Simulation summary

compound	space group	system	method	remark	result	experiment
ZrN	P-62m	+1.2% biaxial strain in the (0001) plane	HSE06 hybrid DFT	-	average volume per atom 13 Å3/atom	unstrained ZrN (Fm-3m): volume 11.99 Å³/atom (diffraction)
calcium zirconium niobium boride CaZrNb$_2$B$_8$	Immm	-	HSEsol	-	density of electronic states g(E) within roughly 0.4 eV on either side of the Fermi level 0.134 states/eV per atom	-
cesium beryllium arsenide Cs$_4$BeAs$_2$	R-3m	-	DFT (PBEsol)	-	B$_0$ 14 GPa	-
zinc gallium tin oxide ZnGa$_2$SnO$_6$	P-3m1	-	PET-MAD-S 1.6+D3(BJ) (machine-learned potential)	without LO-TO splitting	maximum zone-center phonon frequency (no LO-TO splitting) 760 1/cm	-
Zr5Co	P4/mmm	-	PET-OMat-S (machine-learned potential)	-	arithmetic mean of the Voigt and Reuss shear moduli 29.74 GPa; E$_{VRH}$ 80.77 GPa; second-order elastic constant C$_{11}$ 150.9 GPa; second-order elastic constant C$_{12}$ 63.77 GPa; second-order elastic constant C$_{13}$ 77.86 GPa; second-order elastic constant C$_{33}$ 114.6 GPa	-
YTi3Al8	R3m	-	r2SCAN meta-GGA	doubtful	basal-plane ρ$_e$-ph at 300 K 45.03 μΩ·cm; phonon-induced electrical resistivity in the c direction at 300 K 50.90 μΩ·cm; EPC constant λ 0.169; electronic MFP λ$_e$ (T = 300 K) 7.510 nm	-
LaRh$_2$Zn$_3$ intermetallic	P6/mmm	-	rev-vdW-DF2	doubtful: it includes the strain energy of another functional's geometry	enthalpy of formation -0.5 eV atom⁻¹	-
BaZnOSe	P3m1	-	r2SCAN+rVV10	-	calculated direct gap E$_g$,dir 2.416 eV	-
ordered Ba$_{0.5}$Sr$_{0.5}$Te	P4/mmm	-	r2SCAN+D3(BJ)	-	static dielectric constant ε$_0$ 11	-
ordered Sr$_2$Zn$_{0.5}$Cd$_{0.5}$Bi$_2$	Cm	+3.6% biaxial strain in (001), no Poisson relaxation	PBE0	doubtful	calculated direct gap E$_g$,dir 0.779 eV	-
calcium zirconium selenide Ca$_6$ZrSe$_8$	Fm-3m	(111) biaxial strain, ε = +2.4%	r2SCAN meta-GGA	-	total energy per atom referenced to zero strain 8.305 meV atom⁻¹; average in-plane stress (tensile positive) 1.971 GPa	-
strontium tin selenide SrSn$_3$Se$_4$	Pm-3m	-	DFT-LDA	-	B$_0$ 59 GPa	-
tantalum niobium nitride Ta$_2$NbN$_3$	Amm2	-	optB86b-vdW	-	density of electronic states g(E) within roughly 0.2 eV on either side of the Fermi level 0.049 states/eV per atom	-
Ga3B4P7	I-4m2	-2% biaxial strain in the (100) plane	DFT (PBEsol)	-	average volume per atom 14 Å3/atom	-
BaMgPd$_2$Cd$_2$ intermetallic	P-3m1	lattice fixed to that of BaMgPd$_2$Zn$_2$	r2SCAN meta-GGA	without LO-TO splitting	maximum zone-center phonon frequency (no LO-TO splitting) 250 1/cm	-
Zr2VC2N	I4/mmm	-	HSE06 hybrid DFT	-	average volume per atom 12 Å3/atom	-
LaPdHgGa2	I-4m2	-	HSE06 hybrid DFT	-	enthalpy of formation -0.7 eV atom⁻¹	-
IrAg$_3$ intermetallic	Pm-3m	-	WC	-	average volume per atom 16 Å3/atom	-
wurtzite SiC	-	-1.5% uniaxial strain parallel to [0001]	DFT (PBEsol)	-	total energy per atom referenced to zero strain 4.069 meV atom⁻¹; σ$_{uniaxial}$ (tensile > 0) -8.186 GPa	-
lithium thallium chloride Li$_2$TlCl$_3$	Immm	-	r2SCAN+SOC	-	average volume per atom 22 Å3/atom	-
TaCu$_2$ intermetallic	I4/mmm	-	HSE06 hybrid DFT	-	density of electronic states g(E) within roughly 0.2 eV on either side of the Fermi level 0.701 states/eV per atom; mean Fermi speed 5.836 10⁵ m/s	-
Co$_2$Ni$_3$Ag intermetallic	P4/mmm	(001) biaxial strain, ε = +0.75%	DFT (PBEsol)	without LO-TO splitting	maximum zone-center phonon frequency (no LO-TO splitting) 276 1/cm	-
ordered Cs$_{0.5}$Na$_{0.5}$ZnP	P-3m1	-	DFT (PBEsol)	-	average electron effective mass 0.41 m0	-
La2CoCuC	P4/mmm	-	SevenNet-0 (machine-learned potential)	-	average volume per atom 21 Å3/atom	-